When tetragonal perovskite BaTiO3 (+2.4% strain applied along the [110] axis) is calculated with DFT-LDA, the V/N is 12.5 Å³ per atom. When unstrained BaTiO3 (P4mm) is measured, the volume is 12.86 Å³/atom (diffraction).
We ran r2SCAN meta-GGA on MnNi5 in P-62m (-2.25% biaxial strain in the (0001) plane, other dimensions held) and found that its average DOS within approximately ±0.2 eV of the Fermi level is 0.924 states/eV per atom, its spin polarisation in the vicinity of the Fermi level is -67.77 % and its largest local spin magnetic moment μ_spin is 3.480 μ_B.
When PuSb in P6_3/mmc, #194 is calculated with HSE06 hybrid DFT (remark: doubtful: it includes the strain energy of another functional's geometry), the structural energy difference relative to the Pm-3m form is -63.19 meV/atom.
When AgCu4NiSn2 in Pm, #6 (+1% equibiaxial strain in (010)) is calculated with r2SCAN meta-GGA, the V/N is 14.8 Å³ per atom.
When Ta2Co3NiSi6 in R3m, #160 is calculated with PET-OMAD-S (machine-learned potential), the V/N is 13.7 Å³ per atom.
When Mg3BN3 in P4/mmm (-2% biaxial strain in the (001) plane) is calculated with HSE06 hybrid DFT, the relative change in the (001) interplanar spacing is 0.757 %.
When Co4Ni3 in Cm is calculated with r2SCAN meta-GGA, the calculated energy band gap is 0.00 eV.
We ran AM05 on FeCoPtMn5 in Pmm2, #25 (using the FeCoPtNi5 cell parameters) (remark: doubtful) and found that its average DOS within approximately ±0.2 eV of the Fermi level is 1.322 states/eV per atom, its spin polarisation in the vicinity of the Fermi level is 7.80 % and its largest local spin magnetic moment μ_spin is 1.568 μ_B.
We ran vdW-DF-cx on Lu4CGa2 in I4/mmm, #139 and found that its V/N is 21.5 Å³ per atom.
When Al3BiTe2 in I4/mmm (on the lattice of In3BiTe2) is calculated with vdW-DF3-opt1, the average DOS within approximately ±0.2 eV of the Fermi level is 0.426 states/eV per atom.
When La2IrIn8 in P4/mmm (+1% uniaxial strain along [110]) is calculated with DFT (PBEsol), the V/N is 24.6 Å³ per atom. Experiment gives unstrained La2IrIn8 (P4/mmm) a volume of 24.79 Å³/atom (293 K, diffraction).
When PbHgTe2 in P4/mmm is calculated with DFT (PBEsol), the V/N is 28.8 Å³ per atom.
We ran vdW-DF-cx on CrInTe4 in P2/m, #10 (-4.5% strain applied along the [010] axis) and found that its net magnetic moment μ is 0.00 μB per atom.
We ran PBEsol+D3(BJ) on CaSnO3 in R-3, #148 (-4.5% equibiaxial strain in (0001), other strain components zero) and found that its calculated energy band gap is 3.80 eV. In experiments on unstrained CaSnO3 (R-3), the band gap is 4.4 eV (powder, optical absorption).
When Mn7Fe in Fm-3m, #225 is calculated with MACE-MPA-0 (machine-learned potential), the longitudinal sound velocity v_l (polycrystalline) is 5.067 km s⁻¹, the polycrystalline transverse sound velocity is 2.732 km s⁻¹ and the Debye temperature Θ_D from the average sound velocity is 407.1 K.
When Mo4Te5S3 in Cm (+1.5% shear strain between [001] and [010]) is calculated with DD-r2SCANH, the calculated minimum vertical band gap is 1.322 eV.